Calculated properties

Ca4N2S (Pnma, #62) / r2SCAN+rVV10 / density: 2.85 g/cm³ / energy above competing phases: -44 meV/atom / cohesive energy: 4.55 eV/atom
Y4Ir2Cl (R-3m, #166) / r2SCAN+D4 / volume: 26.5 Å³ per atom
RaSrTi2O6 (P4/mmm, #123) / HSE06 / least vertical distance from the electrons' band to the next, near its edge, in HSE06, up to 5 eV: 0.00 eV
layered perovskite Ca3Ti2O7 / r²SCAN / computed band gap: 2.91 eV [experiment: band gap = 3.94 eV (single crystal, 300 K, optical absorption)]
AgZn2GaSe4 (I-42m, #121) / derived from a search for surface states (r2SCAN+rVV10) (remark: may differ on a face or cut of like energy) / share of the crystal's semilocal gap that the face keeps: 100 %
TcCo2Ga4 (R-3m), (01-15) surface / r²SCAN (remark: on (01−15), next to Co) / barrier to splitting adsorbed CH4 in r2SCAN: 1.03 eV / barrier to splitting gaseous CH4 in r2SCAN: 0.947 eV / transition-state energy for splitting CH4 in r2SCAN: 0.95 eV
ZrIn3 (I4/mmm, #139) / r2SCAN+rVV10 / density: 8.20 g/cm³ / energy above competing phases: -22 meV/atom / cohesive energy: 3.84 eV/atom / states at Fermi level: 0.32 per eV per atom
(121) MnPt4 surface (I4/m, #87) / RPBE / adsorption energy of H by RPBE: -0.40 eV / adsorption energy of S by RPBE: -1.315 eV / adsorption energy of H less that of S by RPBE: 0.91 eV
(010) Ge3Se4 surface (P2_12_12_1, #19) / r2SCAN+rVV10 / surface energy: 0.25 J/m²
alpha-CoSn3 / r²SCAN / largest atomic moment: 1.04 μB / magnetisation: 0.00 T / size of the spin polarisation at Fermi level: 0.00 % / lead of parallel spins over the best other order: -33 meV per magnetic atom
Ti2W (P-3m1, #164) / r²SCAN / largest atomic moment: 0.44 μB / magnetisation: 0.00 T / size of the spin polarisation at Fermi level: 0.00 % / lead of parallel spins over the best other order: -11 meV per magnetic atom
InTaO4 (C2/m), (001) surface / the study of adsorption in HSE06 (starting from r2SCAN's structures) / adsorption energy of OH by HSE06: 2.25 eV
Ba2IrO5 (Pnma, #62) / r²SCAN / volume: 15.1 Å³ per atom
Y2Be2GeO7 (P-42_1m, #113) / r²SCAN / net magnetic moment: 0.00 μB per atom
(0001) ilmenite KSbO3 surface / HSE06, as a correction to r2SCAN / electron affinity by HSE06: 0.30 eV / ionisation energy by HSE06 at the most stable face: 5.00 eV
brownmillerite-type Sr2In2O5 / HSE06 / formation energy: -2.15 eV per atom
CaTi16C8As7 (P-6m2, #187) / r²SCAN / formation energy: -0.91 eV per atom
CaI2 (P-3m1, #164) / r2SCAN+U, scaled to measurement / energy of Mn²⁺'s emission from r2SCAN+U: 1.96 eV
Th2Al3Si4 (Cmce, #64) / r²SCAN / net magnetic moment: 0.00 μB per atom
N8Te6 (Fm-3m, #225), spin polarization neglected / r2SCAN+rVV10 / computed band gap: 1.36 eV
Ge7RuF32 (I-43m, #217) / optB86b-vdW / computed band gap: 1.26 eV
Sc4C3 (Pm-3m, #221) / r2SCAN+rVV10 / formation energy: -0.45 eV per atom
SrSc2Pt3 (P4/mmm, #123) / r²SCAN / density: 10.65 g/cm³ / cohesive energy: 5.64 eV/atom / states at Fermi level: 0.53 per eV per atom
(111) Zr4Zn2S surface (Fd-3m, #227) / the study of adsorption in HSE06+D4 (starting from r2SCAN's structures) / adsorption energy of H by HSE06+D4: -1.35 eV / adsorption energy of N by HSE06+D4: -2.93 eV / adsorption energy of H less that of N by HSE06+D4: 1.59 eV